Simulation summary

At the r²SCAN level, cubic Ag7AsS6 (P213, cubic) shows an electron DOS mass of 0.28 m₀, a m*_DOS,h of 7.98 m₀, a smallest vertical gap to the next band up among states near the conduction band edge of 0.60 eV, a m*_e along the lightest axis of 0.31 m₀, an electron effective mass in the heaviest direction of 0.31 m₀ and an abs(E_c↑ − E_c↓) of 0.00 eV.

According to r²SCAN, a neutral Sc vacancy in Sc5Rh2In4 (Pbam) has a change in total cell magnetization due to one vacancy of 0.00 μB.

At the r²SCAN level, tetragonal Pd30In2Bi8P (P4/mmm, tetragonal) (spin-unpolarized) shows a formation energy of -0.29 eV per atom.

At the r²SCAN level, the (021) face of orthorhombic HfAu3 (Pmmn, orthorhombic) shows a surface energy σ of 1.18 J/m^2.

According to HSE06, tetragonal OsGa3 (P42/mnm, tetragonal) has a calculated minimum direct energy gap of 1.47 eV.

At the r²SCAN level, the (111) face of L12 MnNi3 shows a surface energy σ of 2.19 J/m^2.

As measured, GaN (P63mc) has an electronic permittivity of 5.35. At the r²SCAN level, GaN shows an ε_elec from r2SCAN of 5.43.

At the r²SCAN level, rhombohedral Mn3GaVSe8 (R3m, rhombohedral) shows a theoretical density of 5.25 g/cm³, an energy relative to the most stable decomposition products of 39 meV atom⁻¹, an E_coh of 3.63 eV per atom and a density of states at the Fermi level of 0.40 per eV per atom.

At the r²SCANh level, rhombohedral HgGa4Sb4Te (R3m, rhombohedral) shows a volume per atom of 29.8 Å³ per atom.

At the r²SCAN level, the (11-26) face of hexagonal La3IrCu5 (P-6m2, hexagonal) shows a surface energy σ of 1.05 J/m^2.

At the the study of doping limits (r²SCAN+rVV10, against HSE06's band edges) level, tetragonal MgCdZn2Te4 (I-42m, tetragonal) shows an n-type Fermi-level limit below E_C of 0.25 eV and a p-type Fermi-level pinning energy above the valence-band maximum of -0.16 eV.

When Ba2ZnWO6 (Fm-3m) is measured, the highest zone-centre phonon is 822 cm⁻¹ (powder, Raman). According to r²SCAN, harmonic, double perovskite Ba2ZnWO6 has a softest optical mode frequency at the Γ point (r2SCAN, negative for an unstable mode) of 120 cm^-1, a highest zone-centre mode frequency from r²SCAN, neglecting LO–TO splitting of 813 cm^-1, a lowest cell-doubling phonon frequency (r2SCAN, negative if imaginary) of 72 cm^-1, a frequency of the most unstable phonon mode from r2SCAN (negative, or 0 if all modes are stable) of 0 cm^-1, a r²SCAN maximum phonon frequency ω_max of 813 cm^-1 and a r²SCAN mean phonon frequency of 299 cm^-1.

According to r²SCAN, the (33-1) face of monoclinic MgZn2Te3 (Cc, monoclinic) has a surface energy σ of 0.33 J/m^2.

According to band alignment in G0W0 (on r²SCAN's bands), the (11-1) face of monoclinic Mg2Si2As3P (C2, monoclinic) has an ionisation energy of the most stable surface (G₀W₀) of 6.10 eV and an electron affinity from one-shot GW of 3.99 eV.

At the LDA level, orthorhombic Ba3O (Cmme, orthorhombic) shows a net spin moment of 0.00 μB per atom.

According to PBEsol, rhombohedral Ca2Pd3Al (R-3m, rhombohedral) has a mean surface energy of the equilibrium morphology of 1.194 J/m^2, an area fraction of the dominant facet family in the Wulff shape of 22 %, a flatness of the crystal's equilibrium form of 1.01, an elongation of the equilibrium crystal shape of 1, a Wulff crystal sphericity of 0.97 and a nanoparticle formation energy (size 5 nm) of -0.634 eV per atom.

According to rev-vdW-DF2, trigonal InGaSe2 (P3m1, trigonal) has a theoretical density of 4.42 g/cm³ and an energy relative to the most stable decomposition products of 181 meV atom⁻¹.

At the r²SCAN+rVV10 level, trigonal TlNb6Te8 (P-3, trigonal) shows a volume per atom of 24.5 Å³ per atom.

According to r²SCAN, tetragonal LaCo2Ge2 (I4/mmm, tetragonal) has an elongation of the equilibrium crystal shape of 1, a flatness of the crystal's equilibrium form of 1.446, a mean surface energy of the equilibrium morphology of 1.25 J/m^2, a nanoparticle formation energy (size 5 nm) of -0.357 eV per atom and a Wulff crystal sphericity of 0.91.

According to r²SCAN, TbNi6Si4 (P-6m2) has a formation energy of -0.69 eV per atom.

According to r²SCAN+rVV10, the (11-22) face of hexagonal Bi3OTe3 (P63/m, hexagonal) has a surface energy σ of 0.41 J/m^2.

According to r²SCAN, the (10-11) surface of Tl4V2O7 (P-3m1) has a surface energy σ of 0.27 J/m^2.

At the r²SCAN level, the (110) surface of TmAu4 (I4/m) shows a surface energy σ of 1.18 J/m^2.

According to r²SCAN, the (116) face of tetragonal Zr2Zn (I4/mmm, tetragonal) has a work function of 3.48 eV.